When TaHfK2O6 (Fm-3m) is calculated with SG4, the near-Fermi-level density of states (DOS, window half-width ≈ 0.4 eV) is 0.478 states/eV per atom.

We ran r2SCAN on PdSc3O (I4/mcm) and found that its formation energy from the elements is -1.7 eV atom⁻¹.

When Ti substituting for Lu in LaLuO3 (Pnma) (1 in 8) is calculated with PBEsol, the total spin moment ms of the cell is 1 μ_B and the maximum atom-resolved spin moment is 0.604 μ_B.

When a (100)-oriented Ag2Te2Se surface (C2/m) (6.9 Å thin film) is calculated with HSE06, the vacuum work function is 4.7 eV.

When Al substituting for Ga in Pd5GaP (P4/mmm) (1 in 4) is calculated with r2SCAN, the length of lattice vector a is 3.898 Å, the cell parameter along the c axis is 6.786 Å, the average distance from the impurity site to the 12 nearest atoms is 2.760 Å and the atomic volume change ΔΩ/Ω0 is -0.158 %.

In the lab, PtTe2 (1T monolayer, P-3m1) shows a band gap of 0.51 eV (monolayer, film, scanning tunneling spectroscopy). When PtTe2 (C2/m) is calculated with HSE06+D3(BJ), the computed band gap is 0.0 eV.

We ran PBEsol on the (001) face of VP4 (vanadium tetraphosphide) (C2/c) (5.4 Å thin film) and found that its γ_surf is 1.1 J/m2.

When the (001) face of USb (uranium antimonide) (Fm-3m) (9.1 Å thin film) is calculated with r2SCAN (remark: doubtful: the cell isn't fully relaxed), the magnetic moment per atom is 1.5 Bohr magnetons per atom.

When a 2D form of TiBr2 (titanium dibromide) (C2/m) (4 ML) is calculated with LDA, the ionization potential is 4.4 eV.

We ran LDA on a (11-20)-oriented Cd3Mg2STe4 surface (R3m) (8.9 Å thin film) (remark: doubtful: it includes the strain energy of another functional's geometry) and found that its γ_surf is 0.3 J/m2.

We ran HSE06 on the (010) surface of Al2PSb (Pmc21) (14.2 Å film) and found that its computed band gap is 1.1 eV.

We ran LDA on NiPo (nickel polonide) (P6_3/mmc) and found that its θD from elastic constants is 229.2 K.